Simulation summary

formula, space group, functional, heat of formation [eV/atom], experiment
MgNi3B2, "P6_222, No. 180", DFT (PBE), -0.4, -
Na3V3O6(BO3)2, "Cc, No. 9", DFT (r2SCAN), -2.5, -
Si2H6BrCl, "Cm, No. 8", r2SCAN+D4, -0.3, -
tungsten(VI) oxide (WO3), "R3, No. 146", r2SCAN+rVV10, -2.3, WO3 (α): formation enthalpy = -848 kJ/mol (298 K)
yttrium chromate(VI) (Y2Cr3O12), "C222, No. 21", r2SCAN+U, -2.3, -
CsKGe2Cl6, Fm-3m, r2SCAN+rVV10, -1.5, -
LaMnGa3, "P4/nmm, No. 129", DFT (r2SCAN), -0.5, -
Sr3MnTe4, "R-3m, No. 166", r2SCAN+rVV10, -1.6, -
Ra2CoPoO6, "Fm-3m, No. 225", r2SCAN+U, -1.9, -
TaOsAs, "Pnma, No. 62", DFT (r2SCAN), -0.2, -
FeTiRuO6, Cmmm, r2SCAN+U, -2.0, -
PdRhO4, P2/m, DFT (r2SCAN), -0.7, -
HeSiO2, P3121, PBE0, -2.1, -
RbGe2Cl5, "Ama2, No. 40", r2SCAN+rVV10, -1.3, -
RbSrTaO4, "P4/nmm, No. 129", hybrid DFT (HSE06), -2.8, -
ZrTi2O6, "P4_2/mnm, No. 136", DFT (PBE), -3.1, -
LiNbO3-type magnesium metatitanate, -, r2SCAN+rVV10, -3.3, "MgTiO3 (R-3): formation enthalpy = -1572 kJ/mol (powder, 298 K, quoted from thermochemical tables)"
BaMo2O4, "P2_1/m, No. 11", r2SCAN+U, -2.3, -
YbMnB4, "Cmmm, No. 65", DFT (r2SCAN), -0.6, -
V2O2N, "C2/m, No. 12", DFT (r2SCAN), -2.0, -
Ag2MoS4, I-42m, DFT (PBE), -0.3, -
cuprous ferrite (CuFeO2), "I-42d, No. 122", r2SCAN+U, -1.1, CuFeO2 (hexagonal): formation enthalpy = -513 kJ/mol (298 K)
Ra3N2(CN2)2, "C2/m, No. 12", DFT (r2SCAN), -0.8, -
Cs2AgBi, "Cmcm, No. 63", r2SCAN+rVV10, -0.3, -